{"compound": "cubic BaO3Zr", "space_group": "Pm-3m", "system": "initial symmetry R3m", "measured": "band gap 4.93 eV (powder, diffuse reflectance)", "method": "HSE06@PBE", "theoretical band gap [eV]": 5.05}
{"compound": "ordered Sn0.375Si0.625", "space_group": "Pm", "method": "SevenNet-l3i5 (machine-learned potential)", "volume [Å³ per atom]": 25.9}
{"compound": "AuCd4Li2Pt", "space_group": "R3m", "method": "PET-OMAD-S (machine-learned potential)", "lowest optical phonon at the zone centre (negative if imaginary) [cm⁻¹]": 46.89}
{"compound": "AuSi2N3", "space_group": "Cmc21", "system": "+2.4% biaxial strain in the (100) plane, other dimensions held", "method": "r2SCAN", "mean distance to the nearest neighbour [Å]": 1.833, "shortest distance from Si to its first shell of neighbours [Å]": 1.767, "longest distance from Si to its first shell of neighbours [Å]": 1.815}
{"compound": "AlAs6Ga4In", "space_group": "P3m1", "system": "uniaxial [0001] strain of -0.5%", "method": "PET-OMat-S (machine-learned potential)", "volume [Å³ per atom]": 24.6}
{"compound": "PtSSe3V", "space_group": "P3m1", "method": "PBE+D3(BJ)", "density of states within about 0.2 eV of the Fermi level [states/eV per atom]": 0.461, "spin polarisation near the Fermi level [%]": 76.57, "largest spin moment on one atom [μB]": 1.391}
{"compound": "GeN2Zn", "space_group": "R3m", "system": "at 10 GPa", "measured": "GeN2Zn (Pna21) at ambient pressure: highest zone-centre phonon 785.9 cm⁻¹ (single crystal, polarized micro-Raman)", "method": "PET-OMat-S (machine-learned potential)", "remark": "without LO-TO splitting", "top optical phonon [cm⁻¹]": 778}
{"compound": "Ga3H2P3", "system": "sheet", "method": "PBEsol", "mean electron mass [electron masses]": 0.13}